{"formula": "antiperovskite La₃AlC", "xc": "PET-OMat-S (machine-learned potential)", "average volume per atom [Å3/atom]": 28}
{"formula": "VCdBr4", "sg": "C2/m", "xc": "DFT-LDA", "average volume per atom [Å3/atom]": 26}
{"formula": "ScRuNiZn", "sg": "Pmmm, no. 47", "xc": "optPBE-vdW", "average volume per atom [Å3/atom]": 15}
{"formula": "Rh₃In", "sg": "P6₃/mmc, no. 194", "xc": "r2SCAN meta-GGA", "average volume per atom [Å3/atom]": 15}
{"formula": "NaBeP", "sg": "P6̄m2, no. 187", "xc": "ωB97X", "average volume per atom [Å3/atom]": 18}
{"formula": "MgLaCuZn", "sg": "Imm2, no. 44", "xc": "BEEF-vdW", "average volume per atom [Å3/atom]": 22}
{"formula": "Zr₂TaSi₂", "sg": "P4/mbm, no. 127", "xc": "mBEEF", "average volume per atom [Å3/atom]": 17}
{"formula": "Sc₂AsPS₈", "sg": "P1, no. 1", "xc": "HSE06+D3(BJ)", "average volume per atom [Å3/atom]": 21}
{"formula": "Hf₂Cr₃Mn", "sg": "R3̄m, no. 166", "xc": "AM05", "average volume per atom [Å3/atom]": 14}
{"formula": "Hf₂Sn₃S₁₀", "sg": "P3̄m1, no. 164", "xc": "vdW-DF3-opt1", "average volume per atom [Å3/atom]": 22}
{"formula": "MgGeN₂", "sg": "I4̄2d, no. 122", "case": "at 9 GPa", "xc": "r2SCAN meta-GGA", "average volume per atom [Å3/atom]": 11}
{"formula": "P₄Se₄Br₃Cl", "sg": "Cm, no. 8", "xc": "PET-MAD-S 1.6+D3(BJ) (machine-learned potential)", "average volume per atom [Å3/atom]": 25}
{"formula": "Sc₂IrNi₃", "sg": "R3̄m, no. 166", "xc": "SevenNet-0 (machine-learned potential)", "average volume per atom [Å3/atom]": 14}
{"formula": "Sr₂OIBr", "sg": "Ima2, no. 46", "case": "+1.5% biaxial strain in the (100) plane", "xc": "HSE06 hybrid DFT", "average volume per atom [Å3/atom]": 31}
{"formula": "Hf₂CSn MAX phase", "xc": "HSE06 hybrid DFT", "average volume per atom [Å3/atom]": 17}
{"formula": "W₃Ti", "sg": "Pm3̄n, no. 223", "xc": "r2SCAN meta-GGA", "average volume per atom [Å3/atom]": 16}
{"formula": "AgCuGa", "sg": "P6̄m2, no. 187", "xc": "r2SCAN-L", "average volume per atom [Å3/atom]": 15}
{"formula": "W₂TaB₂", "sg": "P4/mbm, no. 127", "xc": "DFT (PBEsol)", "average volume per atom [Å3/atom]": 12}
{"formula": "ScGeNO₂", "sg": "Imma, no. 74", "xc": "MACE-MPA-0+D3(BJ) (machine-learned potential)", "average volume per atom [Å3/atom]": 10}
{"formula": "WGe₂", "sg": "I4/mmm, no. 139", "xc": "DFT-LDA", "average volume per atom [Å3/atom]": 15}
{"formula": "SrAg₅", "sg": "P6/mmm, no. 191", "case": "-1.5% biaxial strain in the (11-20) plane", "xc": "CHGNet 0.3.0 (machine-learned potential)", "average volume per atom [Å3/atom]": 22, "experimental value": "unstrained SrAg5 (P6/mmm): volume = 21.29 Å³/atom (diffraction)"}
{"formula": "Sc2MoC2", "sg": "C2/c", "xc": "r2SCAN+SOC", "average volume per atom [Å3/atom]": 14}
{"formula": "MgIrRhAl", "sg": "F4̄3m, no. 216", "xc": "rev-vdW-DF2", "average volume per atom [Å3/atom]": 14}
{"formula": "In₅N₃Sb₂", "sg": "R3̄m, no. 166", "xc": "HISS", "average volume per atom [Å3/atom]": 18}
{"formula": "NiAg2Cu3", "sg": "P2/m", "xc": "EAM (force field)", "average volume per atom [Å3/atom]": 14}
{"formula": "HfNbCS", "sg": "P6̄m2, no. 187", "xc": "PET-MAD-S 1.6 (machine-learned potential)", "average volume per atom [Å3/atom]": 14}
{"formula": "Mn₄Al₃Ge", "sg": "P4/mmm, no. 123", "xc": "PET-OMat-S (machine-learned potential)", "remark": "doubtful: it relaxed to a cell whose proportions differ from the given one's by over 8%", "average volume per atom [Å3/atom]": 13}
{"formula": "SrAgO₂", "sg": "C2/m, no. 12", "case": "+2.4% uniaxial strain along [001]", "xc": "DFT (PBEsol)", "average volume per atom [Å3/atom]": 15}
{"formula": "Hg₅S₄Se", "sg": "R3m, no. 160", "xc": "DFT (PBEsol)", "average volume per atom [Å3/atom]": 26}
{"formula": "InGa₂Al₂Sb₅", "sg": "I4̄m2, no. 119", "xc": "MS-B86bl", "average volume per atom [Å3/atom]": 31}
{"formula": "Co2AlSi", "sg": "Fm-3m", "case": "+0.8% biaxial strain in the (110) plane", "xc": "HISS", "average volume per atom [Å3/atom]": 11}
{"formula": "SrZn2PbTeSe3", "sg": "Pm", "xc": "HSE06 hybrid DFT", "average volume per atom [Å3/atom]": 29}